{"formula": "Ga3Ni2Mg", "sg": "No. 63", "xc": "r2SCAN meta-GGA", "CIELAB lightness L*": 77, "a* coordinate in CIELAB color space": 2, "CIELAB b*": 3, "C* (CIELAB color)": 4}
{"formula": "Ag5MgCl12", "sg": "C2/m", "xc": "r²SCAN+rVV10", "average QTAIM atomic volume of Ag [Å3]": 16.5, "average QTAIM atomic volume of Mg [Å3]": 5.5, "average QTAIM atomic volume of Cl [Å3]": 27.4}
{"formula": "CsNp(SO4)2", "sg": "P21/c", "xc": "r2SCAN meta-GGA", "atomic volume [Å^3/atom]": 15.4, "expt.": "volume 15.29 Å³/atom (296 K, diffraction)"}
{"formula": "C26H20Mn2N4O12P2", "sg": "No. 2", "xc": "r²SCAN+rVV10", "atomic volume [Å^3/atom]": 10.2}